compound & symmetry & system & expt. & method & remark & result \\
\hline
SiC$_{3}$ & R3m & under -0.75% of biaxial strain in the (0001) plane ({111} on the underlying cubic axes) & - & PBEsol & - & lattice parameter along the a axis 2.799 angstrom; c 14.07 angstrom \\
Na$_{2}$CuF$_{4}$ & P2$_{1}$/c & - & volume 12.26 Å³/atom (diffraction) & PBEsol & - & atomic volume 12 Å3/atom \\
rutile MgF$_{2}$ & P4$_{2}$/mnm & neutral vacancy on the Mg sublattice, under -2.4% of biaxial strain in the (001) plane, 24-atom cell & undoped MgF2 (P42/mnm): band gap 12.4 eV (reflectance) & PBE+D3 & - & theoretical largest spacing between adjacent energy levels near the Fermi level 7.293 eV; theoretical HOMO-LUMO gap 0.000 eV \\
Sr2TiNbO6 & P4/mmm & neutral O vacancy (next to 1 Nb and 1 Ti), 30-atom cell & - & LDA & - & D(E) averaged from about 0.4 eV below to about 0.4 eV above E$_{F}$ 0.299 states/eV per atom \\
3C-SiC & F$\bar{4}$3m & P replacing Si, 1 in 16 & - & MS2 & doubtful: it includes the strain energy of another functional's geometry & substitution energy 1.6 eV \\
Hf$_{3}$ZrN$_{4}$ & C2/m & (010) surface plane, 6.4 Å film & - & PBEsol & - & surface energy σ 3.0 J m⁻² \\
AlOCl & Pmmn & two-dimensional crystal, 3 layers & - & PBE+D3(BJ) & - & electron affinity χ 2.0 eV \\
Sr$_{2}$MgH$_{6}$ & P$\bar{3}$m1 & neutral vacancy on the Sr sublattice, 27-atom cell & - & PBEsol & - & theoretical largest spacing between adjacent energy levels near the Fermi level 2.695 eV; theoretical HOMO-LUMO gap 0.000 eV \\
In$_{3}$Se$_{2}$S & Cm & - & - & r2SCAN+D3(BJ) & - & lattice parameter along the a axis 20.63 angstrom; lattice parameter b 3.974 angstrom; c 8.658 angstrom; crystallographic density D$_{x}$ 5.186 g/cm³; mean nearest-neighbour (NN) spacing 2.594 angstrom; β (conventional cell) 105.4 deg \\
CaC$_{2}$ & I4/mmm & (001) surface plane, 15.8 Å film & - & HSE06 & - & theoretical E$_{g}$ 2.9 eV \\
AlN & - & (11$\bar{2}$0) surface plane, 11.0 Å film & - & PET-OMAD-S (machine-learned potential) & - & surface energy σ 2.4 J m⁻² \\
Sn$_{2}$S$_{2}$TeSe & P3m1 & neutral vacancy on the Se sublattice (site 2 of 2), 36-atom cell, from the pure elements & - & PBE+D3(BJ) & - & formation energy E$_{f}$ 1.3 eV \\